First-principles data

Ni<sub>8</sub>PtFeMn<sub>2</sub> (#8) / hybrid DFT (HSE06) (remark: doubtful: it includes the strain energy of another functional's geometry) / formation energy: -0.30 eV per atom
CaB<sub>4</sub>O<sub>7</sub> (#63) / DFT-PBEsol / transverse speed of sound in a polycrystal: 5.863 km/s / elastic Debye temperature: 959.3 K
Ga<sub>2</sub>In<sub>3</sub>As<sub>2</sub>Sb<sub>3</sub> (#160) / SevenNet-l3i5 (machine-learned potential) / elastic constant C44: 14.54 GPa / Poisson's ratio (Hill average): 0.332 / Vickers hardness (empirical estimate): 2.305 GPa / longitudinal speed of sound in a polycrystal: 3.388 km/s / transverse speed of sound in a polycrystal: 1.700 km/s / elastic Debye temperature: 179.9 K
GeP<sub>2</sub>O<sub>6</sub>F<sub>2</sub> (#147), using the SnP<sub>2</sub>O<sub>6</sub>F<sub>2</sub> cell parameters / r2SCAN+D3(BJ) / mean distance to the nearest neighbour: 1.552 Å / mean distance from the Ge site to its 6 nearest neighbours: 1.877 Å
Zn<sub>2</sub>Rh<sub>4</sub>HfMg (#123) / DFT (r2SCAN) / density of states within about 0.2 eV of the Fermi level: 0.326 states/eV per atom
Al<sub>2</sub>NiPt<sub>2</sub>Ru<sub>3</sub> (#123) / mBEEF / density of states within about 0.2 eV of the Fermi level: 0.925 states/eV per atom
VS (Pnma), +1.6% uniaxial strain along [100] / DFT (r2SCAN) / lattice constant a: 5.941 Å / lattice constant c: 5.724 Å / density: 5.074 g/cm³ / mean distance to the nearest neighbour: 2.332 Å / shortest distance from V to its first shell of neighbours: 2.332 Å / longest distance from V to its first shell of neighbours: 2.523 Å [experiment: VS (Pnma): a = 5.854, b = 3.31, c = 5.825 Å (diffraction, on the paper's own axes); unstrained VS (phase not stated): density = 4.89 g/cm³ (specific gravity)]
GaCo<sub>2</sub>Zr (#225), using the ZrPd<sub>2</sub>Ga cell parameters / DFT-PBEsol / mean distance to the nearest neighbour: 2.757 Å / mean distance from the Co site to its 8 nearest neighbours: 2.757 Å
C<sub>10</sub>H<sub>18</sub>Br<sub>2</sub>N<sub>4</sub>S<sub>2</sub>Sn (#2) / DD-PBE0 / calculated band gap: 5.72 eV
B<sub>3</sub>Al<sub>5</sub>As<sub>3</sub>Sb<sub>5</sub> (#160) / PET-OMat-S (machine-learned potential) / shear modulus (Hill average): 34.36 GPa / Young's modulus (Hill average): 87.25 GPa / elastic constant C11: 103.2 GPa / elastic constant C12: 34.92 GPa / elastic constant C13: 38.58 GPa / elastic constant C33: 145.7 GPa
wadsleyite (Mg<sub>2</sub>SiO<sub>4</sub>) (#74), +3.6% biaxial strain parallel to (001) / DFT (r2SCAN) / volume: 10.0 Å³ per atom [experiment: unstrained Mg2SiO4 (Imma): volume = 9.63 Å³/atom (diffraction)]
Ag<sub>4</sub>Mg<sub>2</sub>Eu (#139) / DFT-PBEsol / net magnetic moment: 1.00 μB per atom
Ga<sub>3</sub>Ni<sub>12</sub>Ru (#123) / MACE-MPA-0 (machine-learned potential) / bulk modulus: 184 GPa
K<sub>3</sub>NaAg<sub>2</sub>SbBi (#44) / DFT (LDA) (remark: doubtful: it includes the strain energy of another functional's geometry) / energy relative to the Pm order with 48% unlike pairs: 0.547 meV/atom
C<sub>8</sub>H<sub>6</sub>ClN (#2) / SOGGA11 (remark: doubtful: it includes the strain energy of another functional's geometry) / formation energy: 0.03 eV per atom
Al1 Ga1 In2 N4 (Amm2) / LAK / calculated smallest direct gap: 1.431 eV
K<sub>3</sub>BSb<sub>2</sub> (#15) / WC / mean electron effective mass: 0.71 electron masses
B<sub>7</sub>N<sub>5</sub>P<sub>2</sub> (#119) / PET-MAD-S 1.6 (machine-learned potential) (remark: without LO-TO splitting) / highest zone-center phonon frequency: 1131 cm⁻¹
KCsP<sub>3</sub> (#69) / TPSS (remark: doubtful: it includes the strain energy of another functional's geometry) / formation energy: -0.51 eV per atom
CSe2 (Pa-3), at 1 GPa / MS-PBEl / mean electron effective mass: 1.65 electron masses
RuTiBa<sub>4</sub>O<sub>8</sub> (#65), -1.5% [010] uniaxial strain / DFT-PBEsol / volume: 14.8 Å³ per atom
MgRb<sub>2</sub>IBr<sub>3</sub> (#71), at 3 GPa / GW (G0W0@HSE06) / calculated smallest direct gap: 6.673 eV
La2GeBr2 (R-3m), on the lattice of La2SnBr2 / r2SCAN+D3(BJ) / hole mass (harmonic mean over directions): 0.968 m_e
SnAg<sub>2</sub>S<sub>2</sub>Te (#36), +0.5% [100] uniaxial strain / AM05 / volume: 26.7 Å³ per atom